DFT results

Calculations on tetragonal Mn2CsP2 [I4/mmm] ((100)-layered antiferromagnetic order) with DFT (r2SCAN) yield a net moment of 0.00 μB/atom. Calculations on tetragonal BVO4 [I-4] (ε_[110] = -0.8%, uniaxial) with vdW-DF yield a volume of 14.0 Å³/atom. As measured, SiC (α, wurtzite, P63mc) has an electron mass of 0.6 m_e. Calculations on trigonal carborundum [P3m1] with DFT-PBE yield a mean electron mass of 0.35 m_e. With PET-MAD-S 1.6+D3(BJ) (machine-learned potential), we obtain for monoclinic Mo2W2S3Te5 [Pm] (ε_[100] = -0.75%, uniaxial) an energy relative to the unstrained cell of 0.508 meV/atom and a uniaxial stress, positive in tension of -0.949 GPa. Measurements on V2C (phase not stated) find a formation enthalpy of -147.28 kJ/mol, or -0.50881 eV/atom (298 K). With PET-OMat-S (machine-learned potential), we obtain for cubic vanadium hemicarbide [Fd-3m] an energy of formation of -0.44 eV/atom. Calculations on trigonal MgSr2BaGe2O8 [P-3m1] ((0001)-plane biaxial strain: -3%) with DFT-PBE yield a volume of 13.7 Å³/atom. With DFT-PBEsol, we obtain for hexagonal Mo3NbN4 [P-6m2] (P-6m2 configuration, 12% heteroatomic pairs) (remark: doubtful: it includes the strain energy of another functional's geometry) an energy relative to the P-3m1 order of -0.209 meV/atom. With DFT-PBE, we obtain for monoclinic GaLuO3 [C2/m] a volume of 12.3 Å³/atom. Calculations on monoclinic SnGe2Si3N8 [C2] with DFT-PBEsol (remark: without LO-TO splitting) yield a top optical phonon of 940 cm-1. With CHGNet 0.3.0 (machine-learned potential), we obtain for a two-dimensional (2D) nanosheet of stannic sulfide a lowest optical phonon at the zone centre (negative if imaginary) of 160.4 cm⁻¹. With PET-MAD-S 1.6 (machine-learned potential), we obtain for Ga6N2As3Sb [P3m1] an elastic constant C44 of 35.86 GPa, a Poisson's ratio (Hill average) of 0.309, a longitudinal speed of sound in a polycrystal of 4.686 km/s, a transverse speed of sound in a polycrystal of 2.464 km/s and an elastic Debye temperature of 303.9 K. Experimentally, unstrained AlN (P63mc) has a volume of 10.43 Å³/atom (diffraction). With PW91, we obtain for zincblende aluminium nitride (ε_[111] = +2.4%, uniaxial) a volume of 10.9 Å³/atom.